Measurements on YPO4 (I41/amd) find a volume of 11.94 Å³/atom (diffraction). zircon-type yttrium(III) phosphate was studied in GGA-PBE, where its mean atomic volume equals 12.2 Å³ per atom.

TaNbN2 (Pmma) (+1% uniaxial strain along [010]) was studied in r²SCAN, where its DOS within ~0.2 eV of E_F equals 0.163 states/eV per atom, its strain energy equals 1.695 meV per atom and its uniaxial stress σ (positive in tension) equals 5.185 GPa.

Experiment gives CdTe (P63mc) a band gap of 1.47 eV (film, UV-Vis absorption). hexagonal cadmium(II) telluride was studied in HSE06+D3(BJ) (remark: doubtful: differences from other cells or methods may come from unequal k-meshes, smearings or other settings), where its computed band gap E_g equals 1.59 eV.

Mo₃ReS₆Se₂ (#156) ((0001)-plane biaxial strain: +4.5%) was studied in optB86b-vdW (remark: doubtful), where its DOS within ~0.4 eV of E_F equals 0.292 states/eV per atom.

Within GGA-PBE, TaNb3N4 (P-6m2) is found to have an a-axis length of 2.979 Å, a length of lattice vector c of 11.16 Å, a mass per unit volume of 9.980 g cm⁻³, a ⟨d_NN⟩ of 2.212 Å, a minimum first-shell coordination distance d_min of Nb of 2.211 Å and a longest center-to-vertex distance in the Nb coordination polyhedron of 2.223 Å.

Cd3F2Br4 (I4/mmm) (+2.4% biaxial strain in the (001) plane) was studied in GGA-PBEsol, where its mean atomic volume equals 30.8 Å³ per atom.

TaNbO4 (Cmmm) was studied in PET-OMat-S (machine-learned potential), where its mean atomic volume equals 12.2 Å³ per atom.

Within GGA-PBEsol, MgS (P63mc) (-2.25% biaxial strain in the (11-20) plane) is found to have a computed band gap E_g of 3.29 eV.

Within GGA-PBEsol, α-Sr₂VO₄ is found to have a formation energy from the elements of -2.89 eV per atom.

In experiments on unstrained In0.5Ga0.5P (alloy, F-43m), the band gap is 1.9 eV (298 K, direct, random alloy (disordered Ga/In)). Within HSE06+D3(BJ), ordered In₀.₅Ga₀.₅P (#115) (at the lattice parameters of InGaAs₂) is found to have a computed minimum direct band gap of 0.772 eV.

niobium(III) nitride (#186) was studied in LDA, where its DOS within ~0.2 eV of E_F equals 0.295 states/eV per atom and its ⟨v_F⟩ equals 3.445 10⁵ m/s.

aluminium antimonide (#216) was studied in GGA-PBEsol, where its E − E_rocksalt equals -158.3 meV per atom.

TiV₂NbO₈ (#6) (+6.75% [010]/[100] shear strain) was studied in r²SCAN, where its DOS within ~0.4 eV of E_F equals 0.238 states/eV per atom, its spin polarization around the Fermi energy equals 75.84 % and its highest spin magnetic moment among all atomic sites equals 1.432 μB.

TiMoCo (#46) was studied in LDA, where its DOS within ~0.2 eV of E_F equals 1.008 states/eV per atom.

Within SevenNet-l3i5 (machine-learned potential), SrBaZr2O6 (Pmm2) is found to have a lowest q = 0 optical phonon frequency ν_opt (minus sign if imaginary) of 52.02 cm⁻¹.

InAl₂As₃ (#156) ((0001)-plane biaxial strain: -2%) was studied in r²SCAN, where its mean atomic volume equals 23.9 Å³ per atom.